DFT results

Calculations on the (110) face of CsCl-type GdCd in Pm-3m, no. 221 (5.3 Å film) with DFT (PBEsol) yield a vacuum work function of 3.41 eV. Measurements on HfC (Fm-3m) find a work function of 3.47 eV (298 K). Calculations on the (001) face of rock salt HfC in Fm-3m, no. 225 (7.0 Å film) with DFT (PBE) yield a vacuum work function of 3.91 eV. With DFT (PBE), we obtain for the (010) face of FeB-type HfSi in Pnma, no. 62 (5.7 Å film) a vacuum work function of 3.81 eV. Calculations on a (001) film of CoFe (about 8 Å thick ({110} on the underlying cubic axes), with Mn for the outermost Fe) with DFT (PBEsol) yield a vacuum work function of 4.85 eV. As measured, the (001) surface of Au (Fm-3m) has a work function of 5.47 eV (fcc, single crystal, (001) face). Calculations on the (001) face of Au in Fm-3m, no. 225 (4.2 Å film) with DFT (PBEsol) yield a vacuum work function of 5.45 eV. With DFT-LDA, we obtain for a sheet of TiOBr in Pmmn (2 layers) a vacuum work function of 5.08 eV. With DFT (PBE), we obtain for the (100) face of Ni2GaBi in Pmn2_1, no. 31 (4.0 Å film) a vacuum work function of 4.32 eV. Calculations on the (001) face of orthorhombic ZrRuP (10.9 Å film) with DFT (PBEsol) yield a vacuum work function of 3.51 eV. With DFT (PBE), we obtain for the (010) face of Hf2TiN3 in Immm, no. 71 (8.9 Å film) a vacuum work function of 2.29 eV. Calculations on a sheet of NbSe2 in P6_3/mmc, no. 194 (1 layer) with DFT-LDA yield a vacuum work function of 5.19 eV. With DFT (PBE), we obtain for a (111) film of AuAg3 (about 10 Å thick, with Cd for the outermost Ag) a vacuum work function of 4.22 eV. With PBEsol+D3(BJ), we obtain for the (100) face of Cu6Zn in C2/m, no. 12 (10.3 Å film) a vacuum work function of 4.28 eV. Calculations on the (100) surface of IrPtO4 in P-421m (4.6 Å film) with DFT-LDA yield a vacuum work function of 6.62 eV. With optB88-vdW, we obtain for a sheet of NbMoS4 in Cm, no. 8 (2 layers) a vacuum work function of 6.24 eV. Calculations on the (11-20) surface of CoCu in R-3m (6.1 Å film) with DFT (PBE) yield a vacuum work function of 3.88 eV. Calculations on the (110) face of NiSiAs in F-43m, no. 216 (9.9 Å film) with revPBE yield a vacuum work function of 4.51 eV. Calculations on the (001) face of iridarsenite (IrAs2) (11.4 Å film) with DFT (PBEsol) yield a vacuum work function of 4.79 eV. Calculations on the (001) face of Ta2NbC3 in I4/mmm, no. 139 (13.5 Å film) with DFT (PBEsol) yield a vacuum work function of 3.72 eV. With DFT-LDA, we obtain for a sheet of 2H-NbS2 (2 layers) a vacuum work function of 6.36 eV. Calculations on the (010) face of ordered Mo0.5W0.5Si2 in Cmmm, no. 65 (11.7 Å film) with DFT-LDA yield a vacuum work function of 4.53 eV. With DFT-LDA, we obtain for the (001) face of ordered Hf0.5Ti0.5Si2 in C2/m, no. 12 (19.2 Å film) a vacuum work function of 4.72 eV. Calculations on a sheet of TiPtSe3Te in Cm, no. 8 (2 layers) with PBE+D3(BJ) (remark: doubtful) yield a vacuum work function of 4.50 eV. With DFT (PBEsol), we obtain for the (111) face of B32 LiCd (3.9 Å film) (remark: doubtful: the k-mesh, or the interpolation on it, may be too coarse) a vacuum work function of 3.09 eV. With DFT-LDA, we obtain for the (110) face of Au2PbP2 in Cmcm, no. 63 (6.4 Å film) a vacuum work function of 4.81 eV. With DFT (PBE), we obtain for the (110) surface of L10 NiPt in P4/mmm (7.7 Å film) a vacuum work function of 5.26 eV. Calculations on the (110) face of β-CoAl (10.1 Å film) with DFT (PBE) yield a vacuum work function of 4.85 eV. Calculations on the (10-10) face of Li2RhPtGa4 in R-3m, no. 166 (6.3 Å film) with AM05 yield a vacuum work function of 3.89 eV. In experiments on CoSi2 (Fm-3m), the work function is 4.4 eV (approximate mid-value of reported values). With DFT (PBEsol), we obtain for the (111) face of CaF2-type CoSi2 (9.2 Å film) a vacuum work function of 5.22 eV. With PBE+D4, we obtain for the (110) face of CsCl-type LaZn in Pm-3m, no. 221 (10.6 Å film) a vacuum work function of 2.87 eV. Experiment gives FeSe (P4/nmm) a work function of 5.05 eV (on the (001) face, by laser photoemission, on a cleaved crystal). With DFT (PBE), we obtain for the (10-10) face of FeSe in P6_3mc, no. 186 (13.5 Å film) (remark: not the ground state) a vacuum work function of 5.00 eV. With r2SCAN meta-GGA, we obtain for the (100) face of Pd2Ni3 in C2/m, no. 12 (7.4 Å film) a vacuum work function of 4.71 eV. Calculations on the (11-20) face of NbGeCSi in P3m1, no. 156 (7.3 Å film) with r2SCAN meta-GGA yield a vacuum work function of 3.88 eV.